## NbO (space group Pm-3m, cubic)
TPSS results
calculated bandgap: 0.00 eV
experiment: band gap = 0 eV (a metal, no gap)

## MgNi2Si2 (100) surface (space group I4/mmm, tetragonal), film 11.4 angstroms in thickness
vdW-DF3-opt2 results
calculated bandgap: 0.00 eV

## Pb3SSeTe (space group P2_1/m, monoclinic)
sX-LDA results
calculated bandgap: 1.16 eV

## Hf4NiSn (101) surface (space group P4/mcc, tetragonal), film 8.4 angstroms in thickness
HSE06 results
calculated bandgap: 0.00 eV

## Na2Fe2OSe2 (space group I4/mmm, tetragonal)
HSE12s results
remark: doubtful
calculated bandgap: 2.15 eV

## Sc2Zn2Al (100) surface (space group P4/mbm, tetragonal), film 6.7 angstroms in thickness
SG4 results
calculated bandgap: 0.00 eV

## VSnS4 (110) surface (space group Imma, orthorhombic), film 7.4 angstroms in thickness
PBEsol+DMFT results
calculated bandgap: 0.00 eV

## L12 MnPd3 (111) surface (space group Pm-3m, cubic), film 8.9 angstroms in thickness
HISS results
calculated bandgap: 0.00 eV

## FrCdP (100) surface (space group P4/nmm, tetragonal), film 15.7 angstroms in thickness
PBEsol results
calculated bandgap: 0.24 eV

## BeCd3S2Te2 (11-20) surface (space group R3m, rhombohedral), film 6.3 angstroms in thickness
HSE06 results
calculated bandgap: 2.48 eV

## K2NiF4-type K2CoF4 (001) surface (space group I4/mmm, tetragonal), film 13.0 angstroms in thickness
PBEsol results
calculated bandgap: 0.00 eV

## NiPdCu4Si2 (space group Cmmm)
PBEsol results
calculated bandgap: 0.00 eV

## Mg2BN2Br, (010) film, ~10 Å thick, outermost B replaced by Ga
HISS results
calculated bandgap: 3.56 eV

## NbNiAs, (100) film, ~9 Å thick, outermost As replaced by P
r2SCAN results
calculated bandgap: 0.00 eV

## BaGaSbF (space group P4/nmm), (100) surface, 4.8 Å film
r2SCAN results
calculated bandgap: 0.00 eV

## PbI2 (space group P3m1, trigonal)
r2SCAN+rVV10 results
calculated bandgap: 2.59 eV
experiment: PbI2 (P-3m1): band gap = 2.32 eV (298 K, direct)